{"compound": "monoclinic GeO2Sn", "space_group": "Cm", "method": "rev-vdW-DF2", "formation energy [eV per atom]": -1.26}
{"compound": "monoclinic Cd3Mg3Se8Zn2", "space_group": "Pm", "method": "PET-OMat-S (machine-learned potential)", "mean atomic volume [Å³/atom]": 27.1}
{"compound": "CsCl-type AuMg", "method": "GGA-PBE", "mean atomic volume [Å³/atom]": 18.1, "experiment": "volume = 17.48 Å³/atom (diffraction)"}
{"compound": "Br6PbZr", "system": "isolated sheet, under an in-plane biaxial strain of -3%", "method": "HSE06@PBE", "calculated band gap E_g [eV]": 3.94}